{"compound": "CdMgSe₂Te₂Zn₂", "space_group": "C2", "method": "r²SCAN", "volume [A^3/atom]": 28.1}
{"compound": "FeCl4", "space_group": "Cmmm", "method": "r2SCAN+rVV10", "total magnetic moment per atom [μB/atom]": 0.00}
{"compound": "Au₂YZn₃", "space_group": "P6/mmm", "system": "constrained to the YNi₂Zn₃ lattice", "method": "PBEsol", "c-axis resistivity–mean free path product [10⁻¹⁶ Ω m²]": 9.271}
{"compound": "AlAs₃Ga₃P", "space_group": "Pmm2", "system": "-3% biaxial strain parallel to (001)", "method": "r²SCAN", "ε_s": 11.8}
{"compound": "La2CuAl", "space_group": "Pmm2", "method": "PET-OMat-S (machine-learned potential)", "remark": "without LO-TO splitting", "ω_max(Γ) [cm-1]": 239}
{"compound": "BaNi2Cd", "space_group": "R-3m", "method": "PBEsol", "DOS within ~0.2 eV of E_F [states/eV per atom]": 0.653, "average Fermi velocity [10⁵ m/s]": 4.584}
{"compound": "AlBSe₄Zn", "space_group": "I4̄", "method": "SevenNet-0 (machine-learned potential)", "lowest zone-center optical phonon frequency (negative if imaginary) [cm-1]": 66.28}
{"compound": "HfMoZrCN2", "space_group": "Cmcm", "method": "PBEsol", "DOS within ~0.4 eV of E_F [states/eV per atom]": 0.527, "highest Γ-point phonon frequency of the simulation cell [cm-1]": 651.8}
{"compound": "Au₂CdCuSc₂", "space_group": "I4/mmm", "method": "r²SCAN", "volume [A^3/atom]": 18.1}
{"compound": "AgBrCl₃Ga", "space_group": "P1", "system": "[100] axis strained uniaxially by +1%", "method": "HSE06+BSE", "ground-state direct-exciton binding energy [eV]": 1.241, "lowest bright exciton energy [eV]": 3.501, "RI at 589 nm (incl. excitons)": 1.860}
{"compound": "Br₄KPdRb", "space_group": "Pmmm", "method": "vdW-DF2", "volume [A^3/atom]": 37.3}
{"compound": "HgSeTeZn", "space_group": "P3m1", "system": "+1.5% biaxial strain parallel to (001)", "method": "rev-vdW-DF2", "mean biaxial stress (tension positive) [GPa]": 1.092}
{"compound": "SrMgZn", "space_group": "P4/nmm", "method": "r²SCAN", "DOS within ~0.2 eV of E_F [states/eV per atom]": 0.647}
{"compound": "K₄O₆SSe", "space_group": "P3m1", "system": "-1% biaxial strain parallel to (0001)", "method": "MS0", "calculated E_gap [eV]": 4.92}
{"compound": "Cd2HgS2Te", "space_group": "Imm2", "method": "LDA", "volume [A^3/atom]": 26.5}
{"compound": "Sn2GeSi", "space_group": "C2", "method": "PET-OMat-S (machine-learned potential)", "volume [A^3/atom]": 28.6}
{"compound": "C54 titanium disilicide", "system": "[001] axis strained uniaxially by -1.2%", "method": "SCAN+rVV10", "volume [A^3/atom]": 13.8, "measured": "unstrained TiSi2 (Fddd): volume = 14.14 Å³/atom (diffraction)"}
{"compound": "Ag₄Hg", "space_group": "Immm", "method": "LDA", "lowest zone-center optical phonon frequency (negative if imaginary) [cm-1]": 56.87}
{"compound": "FeB4", "space_group": "Pnnm", "method": "r²SCAN", "volume [A^3/atom]": 7.1, "measured": "volume = 7.28 Å³/atom (diffraction)"}
{"compound": "AgAuHf", "space_group": "I4mm", "method": "r²SCAN", "E_f [eV/atom]": -0.31}
{"compound": "3R-indium(II) selenide", "system": "pressure: 2 GPa", "method": "HSE06+D3(BJ)", "calculated minimum direct band gap [eV]": 1.183, "measured": "InSe (rhombohedral, R3m) at ambient pressure: smallest direct gap = 1.35 eV"}
{"compound": "AgAlCsF₆", "space_group": "C2", "system": "constrained to the RbAgAlF₆ lattice", "method": "SevenNet-l3i5 (machine-learned potential)", "remark": "doubtful; without LO-TO splitting", "ω_max(Γ) [cm-1]": 531}
{"compound": "InPt₃", "space_group": "P6₃/mmc", "method": "LDA", "E_f [eV/atom]": -0.33}
{"compound": "GaInS₄Zn", "space_group": "I4̄", "method": "HSE06", "E_f [eV/atom]": -0.82}